With DFT-r2SCAN, we obtain for CaY2Cu2 in #127 a unscreened plasma energy of free electrons of 2.59 eV, a least unscreened plasma energy over polarisations of 2.39 eV, a lowest plasmon of 12.02 eV, a plasmonic quality −ε1/ε2 at 633 nm of 0.92, a sunlight absorbed by an opaque piece of 36 % and a daylight through a 10 nm film of 45 %.
Calculations on ZrPd5Sn in #123 with DFT-r2SCAN yield a unscreened plasma energy of free electrons of 2.83 eV, a least unscreened plasma energy over polarisations of 2.67 eV, a lowest plasmon of 9.61 eV, a sunlight absorbed by an opaque piece of 41 %, a daylight through a 10 nm film of 12 % and a width of hyperbolic range of 0.00 eV.
With r2SCAN shifted to the HSE06 gap, we obtain for K3Ac2BiO6 in #12 a refractive index at 589 nm (perpendicular to the ab plane) of 1.95, a refractive index at 589 nm (along a) of 2.08 and a refractive index at 589 nm (along b) of 2.08.
Calculations on MgV2O4 in #1 with DFT-HSE06 yield a sizes of the largest moments within atomic spheres (V) of 1.52 μB. Experiment gives MgV2O4 (tetragonally distorted spinel, I-4m2) an ordered moment of 0.47 μB (for V, neutron diffraction).